crystal & symmetry & case & functional & result & experimental value \\
\hline
monoclinic NiCrO(PO$_4$) & C2/c, no. 15 & - & r2SCAN+U & theoretical lowest direct bandgap 2.52 eV & - \\
orthorhombic MnPtAu & Imm2, no. 44 & - & PBE & density 15.54 g/cm^3; E$_{hull}$ (compound itself excluded from the hull) 96 meV/atom; cohesion energy 4.38 eV/atom; electronic density of states at the Fermi level N(E$_F$) 0.36 per eV per atom & - \\
tetragonal iron(II) oxide & P4$_2$/mmc, no. 131 & - & r2SCAN+rVV10 & cell volume per atom 11.3 Å³/atom & FeO (R-3m): volume 10.07 Å³/atom (8 K, diffraction) \\
monoclinic Eu$_2$HfO$_5$ & Cc, no. 9 & - & r2SCAN & density 8.24 g/cm^3; E$_{hull}$ (compound itself excluded from the hull) 51 meV/atom; cohesion energy 6.49 eV/atom & - \\
orthorhombic Re$_2$BeB$_2$ & Cmmm, no. 65 & - & r2SCAN & total magnetic moment per atom 0.00 μB per atom & - \\
orthorhombic lithium aluminum disulfide & Pmc2$_1$, no. 26 & - & HSE06 & E$_{form}$ -1.42 eV/atom & - \\
FrIO4 & I41/a & - & r2SCAN & total magnetic moment per atom 0.00 μB per atom & - \\
Li8PbO6 & R-3 & - & PBE & E$_{form}$ -1.70 eV/atom & - \\
cubic LiTmIr$_2$ & Fm$\bar{3}$m, no. 225 & - & PBE & E$_{form}$ -0.36 eV/atom & - \\
orthorhombic YCo$_2$B$_6$ & Cmmm, no. 65 & - & r2SCAN & cell volume per atom 8.9 Å³/atom & - \\
rhombohedral Au$_3$ZnAl$_3$ & R3c, no. 161 & - & PBE & total magnetic moment per atom 0.00 μB per atom & - \\
tetragonal LiSr$_2$RuO$_6$ & I4/m, no. 87 & - & PBE & E$_{form}$ -1.89 eV/atom & - \\
orthorhombic yttrium oxyhydroxide & Pmn2$_1$, no. 31 & - & PBEsol, harmonic & softest optical mode frequency at q = 0 in GGA-PBEsol (negative if unstable) 72 1/cm; PBEsol maximum zone-center phonon frequency without the nonanalytic term 3571 1/cm; lowest cell-doubling zone-boundary phonon frequency from PBEsol (imaginary frequencies given as negative) 50 1/cm; PBEsol frequency of the most unstable phonon mode (negative, or 0 if no mode is unstable) 0 1/cm; upper edge of the PBEsol phonon spectrum 3574 1/cm; PBEsol mean phonon frequency ⟨ω⟩ 632 1/cm & - \\
orthorhombic Li$_3$MnN$_2$ & Ibam, no. 72 & - & r2SCAN & total magnetic moment per atom 0.67 μB per atom & - \\
tetragonal Cs$_2$CuAuH$_6$ & I4/mmm, no. 139 & - & r2SCAN & cell volume per atom 17.9 Å³/atom & - \\
tetragonal MgHf$_2$Hg$_3$ & P4/mmm, no. 123 & - & r2SCAN & bulk modulus B$_0$ 96 GPa & - \\
orthorhombic NdMg$_3$Pt$_3$In$_2$ & Amm2, no. 38 & - & r2SCAN & E$_{form}$ -0.77 eV/atom & - \\
double half-Heusler Ti2FeNiSb2 & I-42d & - & HSE06 & theoretical energy gap 1.05 eV & - \\
LaPt & Cmcm & no spin & r2SCAN & cell volume per atom 25.3 Å³/atom & - \\
Ca2ThSe6 & I41/amd & no spin & r2SCAN+rVV10 & theoretical energy gap 0.00 eV & - \\
CsZn4As3 & No. 123 & - & r2SCAN & shear modulus 24 GPa; Young's modulus 59 GPa & - \\
tetragonal Hf$_2$ZrO$_6$ & P4$_2$/nmc, no. 137 & - & r2SCAN & cell volume per atom 11.2 Å³/atom & - \\
orthorhombic Na$_2$MgF$_4$ & Pbam, no. 55 & gap: HSE06, wavelength: 589, thickness: 500 & r2SCAN with independent particles and HSE06's gap, at 589 nm & sub-direct-gap refractive index n(589 nm) 1.35; double refraction at 589 nm (if that is longer than the direct-gap wavelength) 0.005 & - \\
Mg2HgF6 & C2/m & - & DD-RSH-CAM with spin-orbit coupling & theoretical energy gap 8.42 eV & - \\
cinnabar-type mercury selenide & - & - & r2SCAN & theoretical energy gap 1.34 eV & HgSe (F-43m): band gap 0.0 eV (zero-gap material) \\
cubic ZrCo$_4$Au & F$\bar{4}$3m, no. 216 & - & r2SCAN & maximum local moment m$_{max}$ 1.83 Bohr magnetons; saturation magnetization 0.89 T; modulus of the electron spin polarization P(E$_F$) 47 %; energy advantage of parallel spin alignment over the best alternative arrangement 58 meV per magnetic atom & - \\
Li2MnOSe & I4/mmm & - & r2SCAN & theoretical energy gap 1.45 eV & - \\
CrVCl4 & C2/c & - & PBE+U & E$_{form}$ -1.52 eV/atom & - \\
trigonal SnP$_2$O$_6$Cl$_2$ & P$\bar{3}$, no. 147 & - & r2SCAN+rVV10 & cell volume per atom 18.5 Å³/atom & - \\
glaserite-type K$_3$YV$_2$O$_8$ & - & - & r2SCAN & E$_{form}$ -2.80 eV/atom & - \\
rhombohedral CsMnCl$_4$ & R$\bar{3}$, no. 148 & - & r2SCAN+U+rVV10 & theoretical energy gap 1.23 eV & - \\
rhombohedral RbTa(BO$_3$)$_2$ & R$\bar{3}$m, no. 166 & - & r2SCAN & total magnetic moment per atom 0.00 μB per atom & - \\